Computed values

rhombohedral Ga₂TeSe (#160), two-dimensional structure, 2-layer-thick film | HSE06@PBE | theoretical smallest direct gap 1.631 eV; vs lab value: GaTe0.5Se0.5 (alloy, monoclinic, C2/m): band gap = 1.8 eV (nanostructure, photoluminescence)
BaCO3 (C2/m), (100) surface, 10.1 Å film | DFT (PBE) | ionization energy 5.22 eV
ZrS2 (P21/c), (001) surface, 15.6 Å film | DFT (PBEsol) | electron affinity 4.55 eV
FeB-type MnB (Pnma), (001) surface, 6.1 Å film | vdW-DF-C09 | net magnetic moment 0.73 μB/atom
LaCuSi (P63/mmc), Sn substituting for Si, 1 in 8 | DFT (PBEsol) | lattice constant a 4.239 Å | lattice constant c 8.161 Å | mean distance from the doped site to its 3 nearest neighbours 2.582 Å | change in volume per atom 2.124 %
cubic MnBaO₃ (#221), neutral vacancy on the Mn sublattice, 40-atom supercell, referenced to the pure elements | DFT (r2SCAN) (remark: doubtful: it includes the strain energy of another functional's geometry) | formation energy 9.03 eV
AsN, sheet | DFT (PBE) | electron affinity 3.19 eV
Mn4SSe7 (R3), neutral Mn vacancy (next to 6 Se), 24-atom cell, from the pure elements | DFT (PBE) | formation energy 0.97 eV